{"compound": "U4CN3", "space_group": "Pm-3m", "method": "the Hubbard-I limit (on PBEsol, with multiplets scaled as the lanthanides' are)", "valence state of the f-block ion (Hubbard-I limit)": 4, "valence-band-to-f charge-transfer energy in the Hubbard-I approximation [eV]": 0.9}
{"compound": "CeNi2GeP", "space_group": "I4mm, #107", "method": "the Hubbard-I limit (on PBEsol, with multiplets scaled to measurement)", "valence state of the f-block ion (Hubbard-I limit)": 3, "valence-band-to-f charge-transfer energy in the Hubbard-I approximation [eV]": 4.3}
{"compound": "PbFCl-type PrOCl", "space_group": "P4/nmm, #129", "method": "the Hubbard-I limit (on PBEsol, with multiplets scaled to measurement)", "valence state of the f-block ion (Hubbard-I limit)": 3, "valence-band-to-f charge-transfer energy in the Hubbard-I approximation [eV]": 5.6}
{"compound": "anti-Th3P4-type Nd4Sb3", "method": "the Hubbard-I limit (on PBEsol, with multiplets scaled to measurement)", "valence state of the f-block ion (Hubbard-I limit)": 3, "valence-band-to-f charge-transfer energy in the Hubbard-I approximation [eV]": 1.5}
{"compound": "Li2CeAs2", "space_group": "P-3m1, #164", "method": "the Hubbard-I limit (on PBEsol, with multiplets scaled to measurement)", "valence state of the f-block ion (Hubbard-I limit)": 3, "valence-band-to-f charge-transfer energy in the Hubbard-I approximation [eV]": 4.8}
{"compound": "RbCeGa8", "space_group": "Cmmm, #65", "method": "the Hubbard-I limit (on PBEsol, with multiplets scaled to measurement)", "valence state of the f-block ion (Hubbard-I limit)": 3, "valence-band-to-f charge-transfer energy in the Hubbard-I approximation [eV]": 3.0}
{"compound": "Nd2AlO3N", "space_group": "I4mm", "method": "the Hubbard-I limit (on PBEsol, with multiplets scaled to measurement)", "valence state of the f-block ion (Hubbard-I limit)": 3, "valence-band-to-f charge-transfer energy in the Hubbard-I approximation [eV]": 4.7}
{"compound": "Yb2NiCu", "space_group": "Amm2, #38", "method": "the Hubbard-I limit (on PBEsol, with multiplets scaled to measurement)", "valence state of the f-block ion (Hubbard-I limit)": 3, "valence-band-to-f charge-transfer energy in the Hubbard-I approximation [eV]": 0.3}
{"compound": "GdPt4Hg", "space_group": "F-43m, #216", "method": "the Hubbard-I limit (on PBEsol, with multiplets scaled to measurement)", "valence state of the f-block ion (Hubbard-I limit)": 3, "valence-band-to-f charge-transfer energy in the Hubbard-I approximation [eV]": 5.2}
{"compound": "RbNdBeO3", "space_group": "P63/mmc, #194", "method": "the Hubbard-I limit (on PBEsol, with multiplets scaled to measurement)", "valence state of the f-block ion (Hubbard-I limit)": 3, "valence-band-to-f charge-transfer energy in the Hubbard-I approximation [eV]": 5.1}
{"compound": "Eu3PI3", "space_group": "Cc, #9", "method": "the Hubbard-I limit (on PBEsol, with multiplets scaled to measurement)", "valence state of the f-block ion (Hubbard-I limit)": 2}